Calculated properties

Crystal  Symmetry  Case  Functional  Remark  Mean atomic volume [Å³ per atom]  measured
K₂BaTa₂O₇  I4/mmm  -  SCAN+rVV10  -  14.5  -
Pb₂Sn₂SeSTe₂  Pm  -  PET-MAD-S 1.6 (machine-learned potential)  -  31.1  -
SO₂  P2₁2₁2₁  pressurized to 8 GPa  LDA  -  11.4  SO2 (Aea2) at ambient pressure: volume = 18.45 Å³/atom (143 K, diffraction)
ordered Ga₀.₂₅In₀.₇₅As  P-3m1  -  SevenNet-l3i5 (machine-learned potential)  -  23.3  -
SrMg₂H₆  P-31m  -  vdW-DF-C09  -  12.9  -
GaBNAs  P-6m2  pressurized to 1 GPa  SevenNet-0+D3(BJ) (machine-learned potential)  doubtful: it relaxed to a cell whose proportions differ from the given one's by over 8%  14.8  -
NbO  Pm-3m  at 10 GPa  PBEsol  -  11.8  NbO (Pm-3m) at ambient pressure: volume = 12.44 Å³/atom (diffraction)
ZrAuGe2  P4/nmm  -  HSE06  -  18.0  -
CuPt-ordered GaAlAs2  R3m  -  PBEsol  -  22.8  -
MoRu3  Pm-3m  -  PBEsol  -  13.8  -
ordered Cs₁.₂₅Rb₀.₇₅Te  Pm  -  r²SCAN  -  50.9  -
Hf2TiRh3Ni2B  Amm2  -  MACE-MPA-0 (machine-learned potential)  -  14.0  -
Ru₃Mo₃N₄  P4mm  -  PET-OMat-S (machine-learned potential)  -  11.1  -
W₂C  R-3m  -  HSE06  -  12.2  -
Ga3AlP2Sb2  Cmm2  -  SevenNet-0 (machine-learned potential)  -  24.8  -
Mg₂CdZn₃O₆  P3m1  (10-10) plane strained biaxially by -1.6%  PBEsol  -  9.9  -